{"formula": "antifluorite Li2S", "case": "(111) facet, 9.9 Å thick", "xc": "PBEsol", "remark": "doubtful", "average nearest-neighbor distance [angstrom]": 2.440, "z_max − z_min of the slab's atomic positions [angstrom]": 7.952, "shortest nearest-neighbor distance [angstrom]": 2.416}
{"formula": "hexagonal N3TaW2", "sg": "P-62m", "case": "(10-10) facet, 17.3 Å thick", "xc": "PBEsol", "calculated E_gap [eV]": 0.00}
{"formula": "B1 BrLi", "xc": "PBEsol", "cell volume per atom [Å³ per atom]": 19.8, "observed": "volume 20.81 Å³/atom (diffraction)"}
{"formula": "orthorhombic Ag6K3NbP2S12", "sg": "I222", "xc": "PBE", "Nb–neighbour distance averaged over the 4 closest atoms [angstrom]": 2.293}
{"formula": "GaAl4Sb5", "sg": "R3m", "case": "(11-20) surface, 8.7 Å film", "xc": "r2SCAN", "conduction band minimum below the vacuum level [eV]": 4.14}
{"formula": "ScAl3O6", "sg": "R3", "case": "Zn substituting for Sc, 1 in 4", "xc": "PBEsol", "a-axis lattice constant [angstrom]": 4.908, "lattice parameter c [angstrom]": 13.22, "average distance from the dopant site to its 6 nearest neighbors [angstrom]": 2.098, "volume change per atom [%]": -0.585}
{"formula": "trigonal Nb2Ru9Ta", "sg": "P-3m1", "xc": "PET-OMat-S (machine-learned potential)", "cell volume per atom [Å³ per atom]": 14.8}
{"formula": "monoclinic Al4AsSb3", "sg": "Cm", "case": "(010) facet, 6.4 Å thick", "xc": "HSE03", "remark": "doubtful: the step to a band edge, which was taken from another method's bands, may not hold here", "conduction band minimum below the vacuum level [eV]": 4.95}
{"formula": "monoclinic Al2GaO6Sc", "sg": "Cm", "xc": "SevenNet-l3i5 (machine-learned potential)", "cell volume per atom [Å³ per atom]": 10.3}
{"formula": "W3S4Se2", "sg": "Cm", "case": "sheet, 1 layer", "xc": "r²SCAN+D3(BJ)", "energy of cleavage [J/m2]": 0.46}
{"formula": "monoclinic Cu3Se2", "sg": "Cm", "case": "zinc substitutional on copper (7-fold site), on 1 of 18 sublattice sites", "xc": "PET-MAD-S 1.6 (machine-learned potential)", "substitutional energy [eV]": -0.71}
{"formula": "L10 AuCu", "sg": "P4/mmm", "case": "(110) surface, 4.0 Å film", "xc": "PBEsol", "γ_surf [J/m2]": 1.39}
{"formula": "In2GaAsSb2", "sg": "Imm2", "xc": "r2SCAN", "cell volume per atom [Å³ per atom]": 25.0}
{"formula": "MnS", "sg": "I-4m2", "xc": "r2SCAN", "a-axis lattice constant [angstrom]": 3.947, "lattice parameter c [angstrom]": 5.467}
{"formula": "Ni3Cu", "sg": "I4/mmm", "xc": "MEAM (force field)", "cell volume per atom [Å³ per atom]": 11.1}
{"formula": "tetragonal Mg2N4SiSn", "sg": "I-4", "case": "neutral silicon vacancy, 40-atom supercell, referenced to the pure elements", "xc": "PBEsol", "E_form [eV]": 12.14}